HSE06 hybrid DFT predicts that Heusler LiPd2Si (remark: without LO-TO splitting) has a maximum zone-center phonon frequency (no LO-TO splitting) of 436 cm⁻¹.
DFT (PBEsol) predicts that CuInS2 (Pmn21) (remark: without LO-TO splitting) has a maximum zone-center phonon frequency (no LO-TO splitting) of 343 cm⁻¹. Measurements on CuInS2 (I-42d) find a highest zone-centre phonon of 328 cm⁻¹ (infrared spectroscopy).
DFT (PBEsol) gives CsBr2 (C2/m) (remark: without LO-TO splitting) a maximum zone-center phonon frequency (no LO-TO splitting) of 222 cm⁻¹.
HSE06 hybrid DFT predicts that WCo2Cu (I4/mmm) (remark: doubtful: a missing or small moment may come from starting with too little spin, or none; without LO-TO splitting) has a maximum zone-center phonon frequency (no LO-TO splitting) of 276 cm⁻¹.
AM05 predicts that Ti2Au (I4/mmm) (remark: without LO-TO splitting) has a maximum zone-center phonon frequency (no LO-TO splitting) of 308 cm⁻¹.
DFT (PBEsol) gives YScCSe (P-3m1) (remark: without LO-TO splitting) a maximum zone-center phonon frequency (no LO-TO splitting) of 541 cm⁻¹.
PET-OMat-S (machine-learned potential) gives Hf2ZrInC (P4/mmm) (remark: without LO-TO splitting) a maximum zone-center phonon frequency (no LO-TO splitting) of 568 cm⁻¹.
SevenNet-l3i5 (machine-learned potential) predicts that MgTi2Au3 (P4/mmm) (remark: doubtful: it relaxed to a cell whose proportions differ from the given one's by over 8%; without LO-TO splitting) has a maximum zone-center phonon frequency (no LO-TO splitting) of 214 cm⁻¹.